First-principles data

Experimentally, undoped SiO2 (P42/mnm) has an optical gap of 8.75 eV (single crystal, 290 K, optical absorption threshold). r2SCAN predicts that Se_Si in stishovite (SiO2) (P42/mnm) (6.25% Se substitution) has a calculated largest Eg near the Fermi energy of 4.103 eV and a calculated E_LUMO − E_HOMO of 4.103 eV.

HSE06 predicts that PbCdSn2Te4 (P-1) (remark: doubtful: the cell's symmetry or starting geometry may have kept it from a lower structure) has a calculated largest Eg near the Fermi energy of 0.322 eV and a calculated E_LUMO − E_HOMO of 0.322 eV.

LDA gives Te_Ag (site 1 of 2) in Ag3PSe4 (Pmn21) (1-in-12 replacement) a calculated largest Eg near the Fermi energy of 0.605 eV and a calculated E_LUMO − E_HOMO of 0.000 eV.

HSE06 predicts that As_O in Ba2LaRuO6 (R-3) (1-in-18 replacement) (remark: not the ground state; doubtful: the run may have ended in a false, metastable or unconverged electronic or spin state) has a calculated largest Eg near the Fermi energy of 0.278 eV and a calculated E_LUMO − E_HOMO of 0.000 eV.

HSE06 gives In5Ga2Sb7 (I-4m2) a calculated largest Eg near the Fermi energy of 0.299 eV and a calculated E_LUMO − E_HOMO of 0.299 eV.

r2SCAN+D4 gives B substituting for C in KC (I41/acd) (1 in 16) (remark: doubtful) a calculated largest Eg near the Fermi energy of 1.757 eV.

In the lab, undoped LiNbO3 (R3c) shows a band gap of 3.76 eV (powder, diffuse reflectance). HSE06 gives H substituting for Li in ferroelectric LiNbO3 (R3c) (1 in 14) a calculated largest Eg near the Fermi energy of 4.893 eV and a calculated E_LUMO − E_HOMO of 4.893 eV.

HISS gives V_F^× (1-fold site) in BaAg2TiF8 (P2/m) (periodic cell with 36 atoms) (remark: doubtful) a calculated largest Eg near the Fermi energy of 2.877 eV.

Experimentally, undoped Cu2ZnGeS4 (I-4) has a band gap of 2.25 eV (single crystal, spectroscopic ellipsometry at room temperature). PBEsol predicts that Co_Ge in kesterite Cu2ZnGeS4 (I-4) (1-in-5 replacement) (remark: doubtful: the moment doesn't fit the electron count, so bands are partly filled on this k-mesh) has a calculated largest Eg near the Fermi energy of 0.261 eV.

r2SCAN predicts that Ba_Y in YAgSe2 (P-421m) (12.5% Ba substitution) has a calculated largest Eg near the Fermi energy of 1.364 eV and a calculated E_LUMO − E_HOMO of 0.000 eV.

r2SCAN predicts that HgZnSeTe (P1) has a calculated largest Eg near the Fermi energy of 0.362 eV and a calculated E_LUMO − E_HOMO of 0.362 eV.

vdW-DF predicts that a neutral Na-on-Br antisite in Na4BrI3 (Pm-3m) (32-atom cell) has a calculated largest Eg near the Fermi energy of 2.809 eV and a calculated E_LUMO − E_HOMO of 1.338 eV.